DFT results

NiCoGeSi (Pmn21, no. 31); SevenNet-l3i5 (machine-learned potential) (remark: without LO-TO splitting); highest optical phonon frequency at Γ 386 cm⁻¹
Al8CuRuIr2 (Cmmm, no. 65); SevenNet-0 (machine-learned potential) (remark: without LO-TO splitting); highest optical phonon frequency at Γ 360 cm⁻¹
Ni3Al (Fm-3m), at 12 GPa; PBEsol (remark: without LO-TO splitting); highest optical phonon frequency at Γ 367 cm⁻¹
iridium monosilicide (F-43m, no. 216), at a pressure of 12 GPa; PBE (remark: without LO-TO splitting); highest optical phonon frequency at Γ 451 cm⁻¹
Sc5AlN6 (C2/m); PET-MAD-S 1.6 (machine-learned potential) (remark: without LO-TO splitting); highest optical phonon frequency at Γ 687 cm⁻¹
NbCrCN (R3m, no. 160); PET-OMat-S (machine-learned potential) (remark: without LO-TO splitting); highest optical phonon frequency at Γ 645 cm⁻¹
aluminium phosphate (I-4, no. 82), +2.4% axial strain along [110] at fixed cross-section; MACE-MPA-0 (machine-learned potential) (remark: without LO-TO splitting); highest optical phonon frequency at Γ 1092 cm⁻¹
GaInNSb (P3m1, no. 156); PET-OMAD-S (machine-learned potential) (remark: without LO-TO splitting); highest optical phonon frequency at Γ 523 cm⁻¹
HgAu2GeS4 (I-42m, no. 121); MACE-MPA-0 (machine-learned potential) (remark: without LO-TO splitting); highest optical phonon frequency at Γ 294 cm⁻¹
YAgF2I2 (R3m, no. 160); PBE+D3(BJ) (remark: without LO-TO splitting); highest optical phonon frequency at Γ 569 cm⁻¹
cadmium tin nitride (R3m, no. 160), same cell size and shape as ZnSnN2; LDA (remark: without LO-TO splitting); highest optical phonon frequency at Γ 770 cm⁻¹
InGaAsN (Pmm2, no. 25); PET-OMat-S (machine-learned potential) (remark: without LO-TO splitting); highest optical phonon frequency at Γ 424 cm⁻¹
indium nitride, (0001)-plane biaxial strain: +1.5%, cell clamped out of plane; PBE+D3(BJ) (remark: without LO-TO splitting); highest optical phonon frequency at Γ 525 cm⁻¹; vs measured: InN (F-43m): highest zone-centre phonon = 457 cm⁻¹ (film, Raman scattering)
Al4CuNi (P4/mmm, no. 123); SevenNet-l3i5 (machine-learned potential) (remark: without LO-TO splitting); highest optical phonon frequency at Γ 389 cm⁻¹
NiH (Fm-3m); MACE-MPA-0 (machine-learned potential) (remark: without LO-TO splitting); highest optical phonon frequency at Γ 425 cm⁻¹
wurtzite GaAs (P63mc), -1.5% biaxial strain in the (0001) plane; MACE-MPA-0 (machine-learned potential) (remark: without LO-TO splitting); highest optical phonon frequency at Γ 254 cm⁻¹; vs measured: GaAs (P63mc): highest zone-centre phonon = 267 cm⁻¹ (nanostructure, Raman scattering at room temperature)